Computed values

K2BeO2 [P21/c] by r²SCAN, averaged at 300 K, over all directions -> mean hole effective mass m<sub>h</sub>* 6.12 m₀
Mg6Rh5Cu [Immm] by DFT-r2SCAN -> λ<sub>ep</sub>⟨(ħω)²⟩ 67 meV², Allen-Dynes logarithmic average frequency ω<sub>ln</sub> (r2SCAN, any SOC correction included) 14.9 meV
Ba<sub>2</sub>Bi<sub>3</sub>(110) [Immm] by r²SCAN+rVV10 -> electron work function 3.78 eV
CaNiSi<sub>2</sub>O<sub>6</sub> [C2/c] by HSE06, on the structure from r²SCAN+U -> ε<sub>∞</sub> 3.03
Fe<sub>5</sub>Co<sub>6</sub>Al(100) [I4/mmm] by DFT-r2SCAN -> surface formation energy 2.66 J/m2
NiSnO3 [R-3] by DFT-r2SCAN (remark: without scattering by spins) -> lattice thermal conductivity κ<sub>a</sub> at 300 K from r2SCAN BTE calculations 13.16 W/(m K), b-axis lattice thermal conductivity at 300 K from the Boltzmann transport equation with r2SCAN 13.16 W/(m K), c-axis κ<sub>lat</sub> at 300 K from first-principles Boltzmann transport (r²SCAN) 14.35 W/(m K), mean κ<sub>lat</sub> at 300 K with no phonon–isotope scattering (r2SCAN phonon BTE) 13.85 W/(m K), LTC in the direction of easiest heat flow at 300 K from the phonon Boltzmann equation at the r2SCAN level 14.35 W/(m K)
Ga<sub>4</sub>Sb<sub>3</sub>As [I-42m] by DFT-r2SCAN -> r2SCAN λ<sub>ep</sub> at a hole doping of 0.1 h⁺/atom 0.35, r2SCAN ω<sub>ln</sub> for hole doping of 0.1 per atom 13.2 meV, r2SCAN-based critical temperature for superconductivity in anisotropic theory under p-type doping of 0.1 holes per atom 0.2 K, r2SCAN superconducting transition temperature at a doping of 0.1 holes per atom 0.2 K
Cd<sub>2</sub>TeS [P3m1] by DFT-HSE06 -> computed bandgap energy 0.89 eV
Mg<sub>6</sub>FeO<sub>8</sub> [Fm-3m] by DFT-r2SCAN -> largest atomic magnetic moment 3.18 μB, spontaneous magnetization 0.32 T, energetic preference for ferromagnetism over the lowest-lying alternative ordering 8 meV per magnetic atom
K2NiF4-type Sr<sub>2</sub>TiO<sub>4</sub> by DFT-HSE06 -> atomic volume 13.5 Å3/atom [measured: volume 13.58 Å³/atom (diffraction)]
Bi<sub>5</sub>Se<sub>8</sub> [F-43m] by DFT-r2SCAN -> mean interband contribution to Im ε between 800 and 2500 nm 5.2, volume-normalized absorption cross-section of a small spherical particle in water, averaged over λ = 700–1350 nm 2.27 μm² per μm³, volume-normalized absorption cross-section of a small spherical particle in water, averaged over λ = 400–700 nm 4.0 μm² per μm³
Ga3SiCN3 [P3m1] by r²SCAN+rVV10 -> modulus of rigidity (G) 131 GPa, Young's modulus 325 GPa
TaMnCo4 [F-43m] by DFT-r2SCAN -> crystal density 10.62 g/cm3, decomposition energy ΔE<sub>d</sub> (compound minus competing phases) 39 meV/atom, cohesive energy of the solid 5.14 eV/atom, Fermi-level density of states 0.85 per eV per atom
CdZnSeS [R3m] by AMSET without the carriers' screening of phonons (r²SCAN's bands fitted to HSE06's, with spin-orbit coupling) -> AMSET-calculated electron mobility μ<sub>e</sub> at 900 K 60 cm² V⁻¹ s⁻¹, (S²σ)_max (n-type, T = 900 K, AMSET) 4.4 μW/(cm K²), thermoelectric power from AMSET for 10¹⁹ electrons/cm³ at 900 K -215 uV/K, maximum n-type thermoelectric figure of merit at 900 K for an assumed κ<sub>L</sub> 0.31, AMSET electron mobility along the second-best axis at 900 K 61 cm² V⁻¹ s⁻¹, Fröhlich scattering rate for electrons in the pristine material at 900 K 152.1 per ps
SrNiSn [P2<sub>1</sub>/c] by DFT-r2SCAN -> incompressibility 47 GPa
Ca2Ge2As3P [C2] by r²SCANh (remark: without LO-TO splitting) -> highest Γ-point phonon frequency 392 cm⁻¹